Simulation summary

Within DFT-PBEsol, a neutral C vacancy (VC) (site 1 of 5) in monoclinic SnSi4C5 in #8 (30-atom supercell) (remark: doubtful: the moment doesn't fit the electron count, so bands are partly filled on this k-mesh) is found to have a M_tot per cell of 1.333 Bohr magnetons and a maximum site-projected spin moment of 0.146 Bohr magnetons. Within r²SCANh, a 2D slab of monoclinic W2Mo3S3Se7 in #8 (2 layers thick) is found to have a theoretical band-gap energy of 1.73 eV. tetragonal CdZnO2 (110) in #123 (9.1 Å slab) was studied in DFT-PBEsol, where its average nearest-neighbor distance ⟨dNN⟩ equals 2.165 angstrom, its film thickness measured between the outermost atomic centers equals 7.005 angstrom and its shortest interatomic contact equals 2.062 angstrom. Within MACE-MPA-0 (machine-learned potential), neutral antisite In on the Cu sublattice (InCu) in orthorhombic CuInSnO4 in #74 (pure-element reservoirs, 28-atom supercell) is found to have an energy of formation of -1.57 eV. O substituting for N (next to 3 Mo and 3 W) in TaW2Mo2N5 in P3m1 (1 in 20) was studied in PBEsol+U, where its density of states within about 0.4 eV of the Fermi energy equals 0.451 states/eV per atom. Within DFT-PBEsol, monoclinic RuCoGeSi (100) in #4 (4.6 Å slab) is found to have a work function Φ of 4.54 eV. Within DFT-PBEsol, the (11-20) surface of InGaAs2 in P3m1 (4.1 Å film) is found to have a γ_surf of 0.44 J/m^2. orthorhombic ReCoP (010) in #62 (3.8 Å slab) was studied in DFT (LDA), where its work function Φ equals 5.27 eV. tetragonal LaCuSbO (101) in #129 (7.6 Å slab) was studied in revPBE, where its γ_surf equals 0.66 J/m^2. Within optB88-vdW, a sheet of NbSe2 in P63/mmc (2 layers) is found to have a cleavage energy Ecl of 0.44 J/m^2. Within PBE0@PBE, N on the O site (NO) (site 2 of 5) in monoclinic GeSiO4 in #5 (1 in every 24 substituted) is found to have a theoretical occupied-unoccupied gap of 3.621 eV, a M_tot per cell of 1 Bohr magnetons and a maximum site-projected spin moment of 0.286 Bohr magnetons. monoclinic Co2Cu in #12 was studied in DFT-PBE, where its magnetic moment per atom equals 1.06 μB per atom. A 2D slab of orthorhombic Sb2Se3 in #62 (2 layers thick) was studied in r²SCAN+D4, where its IP equals 5.13 eV. As measured, Sb2Se3 (orthorhombic, Pbnm setting, Pnma) has an ionisation energy of 5.13 eV ((100) face, XPS valence band edge and secondary electron cut-off). tetragonal Fe2Co3Al (110) in #123 (8.1 Å slab) was studied in DFT-PBE, where its magnetic moment per atom equals 1.59 μB per atom. The (11-20) surface of alpha-Zr in P63/mmc (8.0 Å film) was studied in DFT (LDA), where its work function Φ equals 3.39 eV. Measurements on Zr (P63/mmc) find a work function of 3.9 eV (thermionic emission). Within vdW-DF-cx, tetragonal Sr4Zr2SnPbO12 in #83 (remark: doubtful: it includes the strain energy of another functional's geometry) is found to have an enthalpy of formation of -2.96 eV/atom. A 2D slab of SnSe2 was studied in RPBE+D3, where its EA equals 5.11 eV. A neutral Ni vacancy (VNi) in orthorhombic NiAl3 in #65 (48-atom supercell) was studied in DFT-PBE, where its density of states within about 0.4 eV of the Fermi energy equals 0.409 states/eV per atom. Within LDA (VWN), the (0001) surface of hcp Pb in P63/mmc (11.7 Å film) is found to have a density of states within about 0.2 eV of the Fermi energy of 0.520 states/eV per atom. Sb on the Sn site (SbSn) in hexagonal MoSnS4 in #187 (1 in every 4 substituted) was studied in r²SCAN+rVV10 (remark: doubtful: it includes the strain energy of another functional's geometry), where its substitution energy E_sub equals 1.03 eV. tetragonal Fe2CuNi (110) in #123 (3.6 Å slab) was studied in DFT (LDA), where its work function Φ equals 4.57 eV. Within PBE+D3, a 2D slab of rhombohedral BiSbSTe2 in #160 (2 layers thick) (remark: doubtful) is found to have an IP of 4.67 eV. The (001) surface of Mg2ZnO3 in Immm (9.1 Å film) was studied in PW91, where its theoretical minimum vertical band gap equals 1.378 eV. Within DFT-PBEsol, tetragonal MgTa2O6 (001) in #136 (18.4 Å slab) is found to have an IP of 7.45 eV. Within DFT-PBEsol, monoclinic Zr2NbSiN2 in #8 is found to have a density of states within about 0.4 eV of the Fermi energy of 0.438 states/eV per atom. Within DFT-PBEsol, a neutral Li vacancy (13-fold site) in α-LiH2N in I-4 (32-atom cell, from the pure elements) is found to have an energy of formation of 3.46 eV. Within DFT-PBE, a sheet of Hf2VSe6 is found to have a lattice parameter a of 3.650 angstrom, a b of 18.97 angstrom, an average nearest-neighbor distance ⟨dNN⟩ of 2.607 angstrom, a thickness between the outermost atoms of 3.232 angstrom and an average distance from Hf to its 6 nearest neighbors of 2.671 angstrom. Within DFT-PBE, monoclinic Sr2HfZrO6 in #14 is found to have an enthalpy of formation of -3.32 eV/atom. Within DFT-PBEsol, the (110) surface of zinc-blende GaP in F-43m (3.9 Å film) is found to have a theoretical band-gap energy of 1.80 eV. Measurements on bulk GaP (zinc blende, F-43m) find a band gap of 2.26 eV (indirect). Within PET-OMAD-S (machine-learned potential), rhombohedral ZnSnPAs in #160 is found to have a Hill shear modulus of 28.03 GPa, a VRH Young's modulus of 73.10 GPa, a second-order elastic constant C11 of 107.5 GPa, a second-order elastic constant C12 of 50.24 GPa, a second-order elastic constant C13 of 34.48 GPa and a second-order elastic constant C33 of 106.6 GPa. Within DFT (LDA), a (0001)-oriented slab of Co (around 10 Å in thickness) is found to have a magnetic moment per atom of 1.57 μB per atom. A neutral Si vacancy (VSi) (site 3 of 8) in trigonal GeSi2 in #156 (36-atom supercell) was studied in DFT-PBEsol, where its average nearest-neighbor outward relaxation at the defect site equals -0.367 angstrom and its displacement d_max of the most displaced host atom equals 0.400 angstrom.